DFT results

(11$\bar{2}$0) ordered Hg$_{0.25}$Zn$_{0.75}$S surface in No. 156, slab thickness = 9.6 Å / PBE+D3(BJ) / EA: 4.07 eV
SnPt$_2$S$_3$Se$_3$ in No. 8, freestanding sheet, thickness of 2 layers / HSE06@PBE (remark: doubtful) / EA: 4.59 eV
MgZn3O4 in Cm, (010) surface, 8.1 Å film / DFT (LDA) / EA: 4.56 eV
indium monotelluride in No. 194, freestanding sheet, thickness of 2 layers / DFT (LDA) / EA: 4.45 eV
ordered Hf$_{0.75}$Zr$_{0.25}$S$_2$ in No. 10, freestanding sheet, thickness of 2 layers / PBE+D3(BJ) / EA: 5.27 eV
SnPtSSe3 in Pm, sheet, 2 layers / HSE06@PBE (remark: doubtful: the k-points may have missed a band edge, or a crossing of bands) / EA: 4.50 eV
(11$\bar{2}$0) TiSi$_3$C$_4$ surface in No. 156, slab thickness = 7.8 Å / hybrid DFT (HSE06) / EA: 3.60 eV
In2GaSb3Te9, sheet / DFT (LDA) (remark: doubtful) / EA: 5.09 eV
(100) tetragonal zirconium oxysulfide surface, slab thickness = 9.0 Å / HSE06@PBE / EA: 3.79 eV
(110) potassium fluoride surface in No. 225, slab thickness = 5.6 Å / DFT (PBEsol) / EA: 0.99 eV
β-Si3N4 in P63/m, (0001) surface, 7.3 Å film / hybrid DFT (HSE06) / EA: 3.43 eV; vs observed: Si3N4 (amorphous): electron affinity 2 eV
(110) rock-salt calcium telluride surface in No. 225, slab thickness = 15.6 Å / DFT (PBEsol) / EA: 3.01 eV; vs observed: CaTe (Fm-3m): electron affinity 3.53 eV (temperature dependence of conductivity and thermionic emission)